DFT results

Within vdW-DF, the (010) surface of YPb2VO6 (Amm2) (12.4 Å film) is found to have an electron affinity (EA) of 4.01 eV.
the β-Ge$_3$N$_4$(0001) surface (d$_{slab}$ = 6.2 Å) was studied in revPBE+D3(BJ) (remark: doubtful: it includes the strain energy of another functional's geometry), where its surface energy σ equals 2.25 J m⁻².
The point defect P$_\text{S}$ in a sheet of PtSSe (1 of 12 replaced) was studied in PW91 (remark: doubtful), where its electron work function equals 5.84 eV.
orthorhombic Hf$_3$N$_4$Zr (Pmmm) was studied in MACE-MPA-0 (machine-learned potential), where its bulk modulus B equals 272 GPa.
Within PBE, the orthorhombic NiSiTi(001) surface (Pnma) (d$_{slab}$ = 14.1 Å) is found to have a surface energy σ of 2.61 J m⁻².
rhombohedral Pb$_3$SSe$_4$Sn$_2$ (R3m) was studied in r²SCAN (remark: doubtful: the gap is so narrow that the bands may be inverted), where its directional harmonic mean hole mass ⟨1/m$_h$*⟩⁻¹ equals 0.088 mₑ.
Within PET-OMat-S (machine-learned potential), a neutral W vacancy (site 1 of 2) in W2MoCrN4 (P3m1) (32-atom cell, from the pure elements) is found to have a formation energy of 0.43 eV.
orthorhombic GeO$_4$Si (C222$_1$) was studied in revPBE, where its calculated bandgap energy equals 4.58 eV.
When bulk BiSbSe2Te (alloy, R-3m) is measured, the band gap is 0.26 eV (5 K, onset of infrared transmittance). Within HSE06@PBE, a two-dimensional structure of rhombohedral BiSbSe$_2$Te (R3m) (thickness of 2 layers) is found to have a calculated smallest valence-to-conduction band gap at the same k-point of 1.128 eV.
When Si2Ta (P6222) is measured, the formation enthalpy is -119.3 kJ/mol (298 K). hexagonal Si$_2$Ta was studied in r2SCAN+SOC (remark: doubtful: it includes the strain energy of another functional's geometry), where its enthalpy of formation equals -0.45 eV atom⁻¹.
Within PBEsol, tetragonal AgAl$_2$F$_8$Tl (I4/mmm) is found to have an enthalpy of formation of -2.77 eV atom⁻¹.
the trigonal GaIn$_2$P$_3$(11-20) surface (P3m1) (d$_{slab}$ = 6.1 Å) was studied in optB88-vdW (remark: doubtful: it includes the strain energy of another functional's geometry), where its surface energy σ equals 0.80 J m⁻².
Within EAM (force field), Fe3CoPtNi (P3m1) is found to have a bulk modulus B of 209 GPa.
Within PBE, a neutral C-on-Ge antisite (site 1 of 5) in SnSi5Ge5C (Pm) (24-atom cell) is found to have a density of states within about 0.4 eV of the Fermi energy of 0.175 states/eV per atom.
Within LAK, tetragonal LiRuSn$_4$ (I4/mcm) is found to have a density of states within about 0.4 eV of the Fermi energy of 0.323 states/eV per atom.
tetragonal HgNa$_2$O$_2$ (I4/mmm) was studied in PBE, where its calculated bandgap energy equals 1.67 eV.
Within r²SCAN, a neutral Y vacancy in YGa2N3 (P3m1) (24-atom cell, from the pure elements) is found to have a formation energy of 4.56 eV.
In experiments on Pd (Fm-3m), the work function is 5.12 eV (given as minus the chemical potential of the bulk metal). the Pd(001) surface (d$_{slab}$ = 9.7 Å) was studied in r2SCAN+SOC, where its electron work function equals 5.07 eV.
the rhombohedral Mg$_3$O$_4$Zn(11-20) surface (R-3m) (d$_{slab}$ = 6.0 Å) was studied in PBEsol, where its valence band maximum below the vacuum level equals 4.81 eV.
As measured, P2SnZn (chalcopyrite, I-42d) has an electron affinity of 4.25 eV. Within HSE06@PBE, the chalcopyrite P$_2$SnZn(110) surface (d$_{slab}$ = 4.0 Å) is found to have an electron affinity (EA) of 3.99 eV.
As measured, bulk PbTe (Fm-3m) has a band gap of 0.3 eV (approximate). Within HSE06, the rock-salt PbTe(001) surface (d$_{slab}$ = 9.7 Å) is found to have a calculated bandgap energy of 1.20 eV.
the orthorhombic HfO$_4$V(100) surface (Cmmm) (d$_{slab}$ = 6.5 Å) was studied in LDA, where its largest single-site spin moment (m$_{max}$) equals 1.002 μB.
Within r²SCAN, the neutral point defect Na$_\text{Ti}$ in O3-NaO$_2$Ti (R-3m) (periodic cell with 28 atoms) is found to have a density of states within about 0.4 eV of the Fermi energy of 0.216 states/eV per atom, a spin polarization ratio near the Fermi energy of 73.97 %, a total spin magnetic moment of the cell of 4.022 μB and a largest single-site spin moment (m$_{max}$) of 0.599 μB.
Within PBE, HfTi3N4 (P4/mmm) is found to have a density of states within about 0.4 eV of the Fermi energy of 0.418 states/eV per atom.